Computed values

compound  space group  system  measured  theory  remark  result
emplectite CuBiS2  -  at 4.5 GPa  -  DFT (PBEsol)  without LO-TO splitting  highest phonon wavenumber at q = 0 (without LO–TO splitting) 359 cm⁻¹
GdFe2Si2  I4/mmm  -  -  TM  -  magnetic moment 1.40 μB per atom
YAt3  Cmcm  -  -  PET-MAD-S 1.6+D3(BJ) (machine-learned potential)  -  highest Γ-point phonon frequency of the simulation cell 154.3 cm⁻¹
YGaAlN3  P6_3mc  -  -  DFT (PBEsol)  -  static dielectric constant 12.0
BiGaO3  Cm  +2% (001) biaxial strain  -  AM05  -  volume per atom 13.3 A^3/atom
zinc indium selenide (ZnIn2Se4)  P-42m  -1% (001) biaxial strain  unstrained ZnIn2Se4 (I-4): volume = 26.60 Å³/atom (diffraction)  DFT (r2SCAN)  -  volume per atom 27.2 A^3/atom
Zn4Se2STe  Pm  -  -  rVV10+U  -  volume per atom 24.0 A^3/atom
CsRb2Bi3Te2SSe3  Cm  -  -  PET-OMat-S (machine-learned potential)  -  volume per atom 35.5 A^3/atom
ilmenite-type LiNbO3  R-3  +1% biaxial strain in the (11-20) plane  unstrained LiNbO3 (R3c): smallest direct gap = 4.12 eV (optical absorption)  LAK  -  calculated minimum vertical band gap 4.604 eV
MgYPt2Si2  P-3m1  -  -  PET-OMat-S (machine-learned potential)  -  VRH shear modulus G 46.43 GPa; E_Hill 123.1 GPa; elastic stiffness coefficient c11 232.7 GPa; elastic stiffness coefficient c12 113.0 GPa; elastic stiffness coefficient c13 78.40 GPa; elastic stiffness coefficient c33 126.0 GPa
PtPbBiO6  P312  -  -  hybrid DFT (HSE06)  -  minimum optical phonon frequency ω_min at the Γ point (imaginary modes negative) 84.09 cm⁻¹
MgHgSe2  Pmn2_1  -  -  SCAN+rVV10  -  ΔH_f -0.75 eV atom⁻¹
BaPdZn2  R-3m  -  -  PET-OMAD-S (machine-learned potential)  -  volume per atom 23.4 A^3/atom
GeCu2O4  C2/c  uniaxial strain ε = -1.2% along [100]  -  r2SCAN+D3(BJ)  -  calculated energy gap 0.88 eV
InSbTe4  C2/m  -  -  DFT (PBEsol)  -  lattice parameter a 13.39 Å; b-axis lattice constant 4.327 Å; unit-cell edge length c 7.503 Å; crystallographic density D_x 6.887 g/cm^3; mean NN distance 3.012 Å; lattice angle β of the conventional cell 124.1 deg
AuGaO2  R-3m  at 5 GPa  -  r2SCAN-L  doubtful: the gap is so narrow that the bands may be crossed or inverted  calculated minimum vertical band gap 1.837 eV
NiWF6  R-3  -  -  HSEsol  -  volume per atom 12.9 A^3/atom
Zn5Se2Te3  I-4m2  -  -  DFT (r2SCAN)  -  CBM effective mass 0.12 m_0
LaYCu2S4  P-3m1  +0.75% (11-20) biaxial strain  -  optB88-vdW  -  calculated minimum vertical band gap 2.086 eV
hexagonal-diamond germanium  P6_3/mmc  -  -  MS-PBEl  -  calculated energy gap 0.00 eV
BaCaMg  I4mm  -  -  hybrid DFT (HSE06)  -  calculated energy gap 0.00 eV
W2TaSi6  Fmmm  -  -  DFT (r2SCAN)  -  calculated energy gap 0.00 eV
La3Sn  I4/mmm  -  La3Sn (Pm-3m): volume = 33.65 Å³/atom (diffraction)  AM05  -  volume per atom 30.4 A^3/atom
YZn2GaAl  Imm2  -  -  DFT (r2SCAN)  -  volume per atom 18.0 A^3/atom